Relaxed structures from a DFT study of Cr on Y's site in Y3Al5O12 (Ia-3d)

They can include metastable forms and reference structures, such as a clean host or a free molecule. Learned potentials proposed many of the starting structures, and made any amorphous part.

A periodic cell (Al20CrO48Y11, charge +2, net moment 1 μB), relaxed in DD-RSH-CAM with forces of up to 0.13 eV/Å left:
80
Lattice="6.0052 6.0052 -6.0052 6.0052 6.0052 6.0052 6.0052 -6.0052 -6.0052" pbc="T T T"
O 12.172 0.657 -9.786
Al 9.017 -2.991 -9.016
Al 10.591 -0.05 -8.846
O 13.17 2.283 -8.542
O 9.456 1.197 -8.422
Al 11.934 3.006 -7.464
O 8.442 3.339 -7.255
O 7.782 -0.358 -6.614
O 6.525 -4.21 -6.381
O 12.576 4.214 -6.366
O 11.366 1.786 -6.346
Al 8.976 -1.513 -6.016
Al 11.96 -0.005 -5.972
Y 8.972 1.515 -5.999
Al 8.992 4.504 -6.046
Y 15.029 4.534 -5.994
O 6.544 1.794 -5.693
O 7.755 5.659 -5.641
O 10.207 -0.389 -5.442
O 13.812 6.364 -5.416
O 8.393 -2.664 -4.784
O 14.439 2.68 -4.8
O 9.552 3.401 -4.794
Y 6.047 -2.86 -4.548
Al 5.982 2.999 -4.53
Y 11.981 3.041 -4.506
O 12.391 0.608 -4.274
O 6.358 -0.584 -4.244
O 11.574 5.428 -4.2
O 8.66 1.171 -3.631
O 15.477 4.83 -3.571
O 4.766 2.404 -3.387
O 7.188 3.413 -3.379
O 9.128 7.158 -3.401
O 13.248 8.396 -3.387
Y 10.487 -0.02 -3.09
Al 3.04 -3.014 -3.017
Al 9.03 -2.954 -2.995
Y 4.502 0.028 -2.999
Al 7.49 0.009 -3.021
Al 8.918 2.978 -3.044
Al 10.431 5.978 -2.987
Y 13.514 6.017 -3.024
O 4.832 -2.393 -2.675
O 10.75 2.492 -2.666
O 13.219 3.611 -2.658
Cr 7.664 6.358 -2.543
O 8.617 -1.224 -2.444
O 2.608 1.21 -2.426
O 9.065 4.974 -2.38
O 6.372 0.593 -1.805
O 5.865 5.438 -1.754
O 11.594 6.593 -1.825
Y 6.053 2.975 -1.528
Al 11.984 3.02 -1.533
Y 12.025 8.99 -1.54
O 8.44 2.637 -1.203
O 3.586 3.384 -1.225
O 9.62 8.697 -1.218
O 7.823 6.515 -0.723
O 4.208 -0.358 -0.613
O 10.269 0.36 -0.569
O 11.389 4.241 -0.406
Y 2.946 1.482 -0.087
Al 5.981 0.004 -0.013
Al 9.035 1.494 -0.005
Y 8.986 4.481 0.03
Al 11.984 6.031 -0.044
Al 9.077 7.584 0.014
O 5.392 1.781 0.363
O 6.632 4.232 0.379
O 11.456 10.276 0.352
O 10.183 6.364 0.572
O 9.666 2.613 1.205
Al 6.026 2.981 1.475
O 8.672 4.788 2.371
O 4.776 3.524 2.597
Al 7.525 5.998 2.92
O 6.34 5.368 4.053
Al 6.086 5.949 5.733
